Simulation summary

| Formula | Symmetry | System | Theory | Remark | Result | lab value |
|---|---|---|---|---|---|---|
| K3GaP2 | C2/c | (110) face, 7.3 Å thick | HSE06@PBE | - | ionisation energy 3.99 eV | - |
| HfSSe | P3m1 | sheet, 1 layer | LDA | - | ionisation energy 5.88 eV | - |
| KPbP | Imma | - | r²SCAN | - | ρ 5.500 g/cc; mean nearest-neighbour distance 3.190 Å; a-axis lattice constant 6.178 Å; b-axis lattice constant 6.414 Å; cell parameter along the c axis 8.450 Å; Pb–neighbour distance averaged over the 6 closest atoms 3.076 Å | - |
| CdHgBe2S4 | P3m1 | (11-20) face, 9.3 Å thick | PBE0@PBE | - | calculated smallest direct gap 3.274 eV | - |
| Hf2ZrTi2N5 | Imm2 | - | PBE | - | density of states within about 0.4 eV of the Fermi energy 0.407 states/eV per atom | - |
| InGaSb2 | R3m | Te_Sb center (next to 4 In), with 6.25% tellurium | r²SCAN | - | a-axis lattice constant 4.500 Å; cell parameter along the c axis 44.36 Å; ⟨d⟩ from the doped site to its 4 NNs 2.923 Å; ΔV_atom/V_atom 1.192 % | - |
| α-GeSe | Pnma | sheet, 4 layers | PBE | - | calculated smallest direct gap 0.898 eV | GeSe (Pnma): smallest direct gap 1.52 eV (nanostructure, 4 layers, diffuse reflectance) |
| MgTe | F-43m | (110) surface, 11.5 Å film | LDA | - | EA 3.66 eV | - |
| Y6InAlN8 | C2/m | neutral V_Y center (site 3 of 3), vs. pure elements, 32 atoms/cell | PET-OMat-S (machine-learned potential) | - | defect formation enthalpy ΔHf 7.89 eV | - |
| CdHgZnSe3 | P3m1 | - | PBEsol | - | formation energy per atom -0.44 eV atom⁻¹ | - |
| beta-trisilicon tetranitride | - | (0001) face, 5.8 Å thick | PBE+D3 | - | ionisation energy 6.18 eV | - |
| SrCaSi | Pnma | (010) surface, 9.8 Å film | HSE06@PBE | - | calculated smallest direct gap 0.718 eV | - |
| YPtZn | I4mm | (110) face, 12.4 Å thick | PBEsol | - | mean nearest-neighbour distance 2.725 Å; film thickness measured between the outermost atomic centers 10.23 Å; shortest nearest-neighbor distance 2.568 Å | - |
| Al2NP | P3m1 | (11-20) surface, 3.5 Å film | PBE | - | ionisation energy 5.69 eV | - |
| Ta2PdSe6 | C2/m | two-dimensional structure, 2 monolayers | PBE+D3(BJ) | - | cleavage energy 0.56 J m⁻² | - |
| K2PbPCl | Cmmm | - | PBE | - | calculated electronic band gap 0.00 eV | - |
| PtSn4 | Ccce | (001) surface, 9.6 Å film | PBEsol | - | mean nearest-neighbour distance 2.683 Å; film thickness measured between the outermost atomic centers 8.585 Å; shortest nearest-neighbor distance 2.644 Å | - |
| fluorite-type cobalt disilicide | Fm-3m | neutral V_Si center, Co-rich limit, 24-atom supercell | PBE | - | defect formation enthalpy ΔHf 1.72 eV | - |
| Co3Pd | Imm2 | (100) face, 5.1 Å thick | LDA | - | workfunction 4.49 eV | - |
| MgCdZn3S5 | R3m | (11-20) face, 3.9 Å thick | revPBE+D3(BJ) | doubtful: it includes the strain energy of another functional's geometry | γ_surf 0.74 J m⁻² | - |
| InAlPSb | R3m | (11-20) face, 8.5 Å thick | PBEsol+D3(BJ) | - | ionisation energy 5.01 eV | - |
| face-centered cubic nickel | - | (001) face, 8.7 Å thick | EAM (force field) | - | γ_surf 1.57 J m⁻² | Ni (Fm-3m): mean surface energy 1.81 J/m² (at the melting point) |
| Mo2SeTe3 | P3m1 | neutral Mo_Te center (site 3 of 3), 24 atoms per supercell | rev-vdW-DF2 | - | mean radial displacement of the defect's first coordination shell (positive outward) -0.127 Å; maximum host-atom displacement 0.130 Å | - |
| Y3C2I | P-3m1 | neutral V_Y center (6-fold site), vs. pure elements, 24 atoms/cell | PBE | - | defect formation enthalpy ΔHf 7.26 eV | - |